monoclinic HfLi2AgAuHg in Pm, #6, superlattice period 1 + 1
functional: r²SCAN
volume: 18 Å³ per atom

monoclinic SrSbO2Cl in P2_1/m, #11
functional: MACE-MPA-0 (machine-learned potential)
volume: 22 Å³ per atom

BaLaCuSe3 in P21/m
functional: PET-MAD-S 1.6 (machine-learned potential)
volume: 29 Å³ per atom

orthorhombic Au2Zn3Cu3 in Pmmn, #59, superlattice period 2 + 2
functional: PET-OMat-S (machine-learned potential)
volume: 14 Å³ per atom

monoclinic SrCaVO3 in P2/c, #13, superlattice period 2 + 2
functional: MACE-MPA-0 (machine-learned potential)
remark: not the ground state
volume: 14 Å³ per atom

orthorhombic CsLaCdS3 in Cmcm, #63
functional: SOGGA
volume: 30 Å³ per atom

orthorhombic Cd4MgHgSe4Te2 in Pmm2, #25, superlattice period 1 + 1
functional: PBEsol
volume: 30 Å³ per atom

monoclinic NbMoAs2 in C2, #5, superlattice period 3 + 3
functional: PET-MAD-S 1.6 (machine-learned potential)
volume: 17 Å³ per atom

monoclinic CuAgIn2Te4 in Pm, #6, superlattice period 2 + 2
functional: PBEsol
volume: 31 Å³ per atom

rhombohedral GaBiAl2O6 in R3, #146, superlattice period 1 + 1
functional: PBEsol
volume: 10 Å³ per atom

monoclinic CoPt3Al2 in Cm, #8
functional: PBEsol
volume: 14 Å³ per atom

tetragonal MgCdY6Al4 in P4/mmm, #123, superlattice period 1 + 1
functional: HSE06
volume: 24 Å³ per atom

orthorhombic Na2SiO3 in Cmc2_1, #36
functional: HSE06
volume: 13 Å³ per atom
lab value: volume = 12.58 Å³/atom (diffraction)

V4MoWMnFe in Pm, 2 + 2 superlattice
functional: r²SCAN
remark: doubtful: the cells may be in different spin or electronic states, so their differences needn't come from the stated change
volume: 14 Å³ per atom

hexagonal TiNb in P-6m2, #187, superlattice period 3 + 3
functional: MS-B86bl
volume: 18 Å³ per atom

tetragonal CeIrSi in I4_1md, #109
functional: HSE06
volume: 20 Å³ per atom
lab value: CeIrSi (P213): volume = 20.75 Å³/atom (diffraction)